With PBEsol+D3, we obtain for BiI₂ (space group #12) a computed band gap of 0.6 eV. With MS1, we obtain for NbCo2NiSi5 (space group P3m1) (+0.5% uniaxial strain along [1-100]) a computed band gap of 0.0 eV. Calculations on InBi₄Se₇ (space group #164) (+2% (0001) biaxial strain) with HISS+SOC yield a computed band gap of 0.0 eV. Calculations on Y4RuNi3 (space group I4/mmm) with r2SCAN yield a computed band gap of 0.0 eV. With LDA, we obtain for BaLaNSe (space group #29) a computed band gap of 1.0 eV. With r2SCAN, we obtain for Mg₃VNi₄ (space group #166) (under uniaxial strain of -1.6% in the [112̄0] direction) a computed band gap of 0.0 eV. With HSE06, we obtain for CdHgSeTe (space group #160) a computed band gap of 0.2 eV. Calculations on Ag₃BiSe₄ (space group #25) with HSE06 yield a computed band gap of 0.0 eV. Calculations on Pb₂Cd₂SnSe₅ (space group #2) with HSE06 yield a computed band gap of 0.9 eV. With PBEsol, we obtain for BaPb₃O₄ (space group #65) a computed band gap of 0.2 eV. With PBEsol, we obtain for MnFe3PdCo5 (space group Pmm2) (remark: doubtful) a computed band gap of 0.0 eV. With HSE06, we obtain for RhAgNiAl₅ (space group #156) (pressure: 2 GPa) a computed band gap of 0.0 eV. With HSE06, we obtain for Y₂SeO₆ (space group #121) (-1% (110) biaxial strain) a computed band gap of 5.5 eV. Calculations on TiAlMo₅ (space group #42) with HSE06 yield a computed band gap of 0.0 eV. With vdW-DF3-opt1, we obtain for Mg₂AsP₇ (space group #1) (under uniaxial strain of -2% in the [001] direction) a computed band gap of 0.3 eV. With PBE0, we obtain for Mg3S2Te (space group P-3m1) (-2% uniaxial strain along [11-20]) a computed band gap of 1.3 eV. With HSE06, we obtain for SrSiTaVO₈ (space group #143) a computed band gap of 4.6 eV. Calculations on Ta₂VSnSe₈ (space group #156) (uniaxial [112̄0] strain of -3%, laterally clamped) with PBEsol+DMFT yield a computed band gap of 0.0 eV. With HSE06, we obtain for N-Nb₂O₅ (-1.2% (001) biaxial strain) a computed band gap of 3.3 eV. When unstrained Nb2O5 (phase not stated) is measured, the band gap is 3.4 eV (approximate). Calculations on Ag₆Si₂O₇ (space group #13) (under uniaxial strain of +1.5% in the [010] direction) with GW (G0W0 from PBEsol) yield a computed band gap of 1.1 eV. With PBEsol, we obtain for alpha-quartz GeO₂ (space group #152) a computed band gap of 3.4 eV. When it is measured, the band gap is 6.6 eV (hexagonal, quartz type). Calculations on Al₄NAs₃ (space group #38) (pressure: 2 GPa) with r2SCAN yield a computed band gap of 0.0 eV. With HSE06, we obtain for VAl4 (space group I4/m) a computed band gap of 0.0 eV. Calculations on Mn6C2O (space group Cmmm) with HSE12 yield a computed band gap of 0.0 eV. With PBEsol+DMFT, we obtain for Ti₄CoCu (space group #123) (+0.5% (110) biaxial strain) a computed band gap of 0.0 eV. Calculations on VAu₄ (space group #12) (shear strain of +3.6% between the [010] and [100] directions) with HSE06 yield a computed band gap of 0.0 eV. Calculations on Hg2Zn3STe4 (space group R3m) with MS2 yield a computed band gap of 0.0 eV. Calculations on In₃BN₄ (space group #44) with r2SCAN yield a computed band gap of 0.2 eV. With HSE12s, we obtain for Pu₂O₂Te (space group #164) (remark: doubtful) a computed band gap of 0.0 eV. Experiment gives Pu2O2Te (I4/mmm) a band gap of 0.65 eV (resistivity against temperature). Calculations on InGa₂ (space group #139) (+3% biaxial strain in (001), no Poisson relaxation) with HSE06 yield a computed band gap of 0.0 eV. Calculations on YZnPb (space group #194) with HSE06 yield a computed band gap of 0.0 eV. With HSE06, we obtain for ZrTi₃Pd₄In₂Sb₂ (space group #5) a computed band gap of 0.7 eV.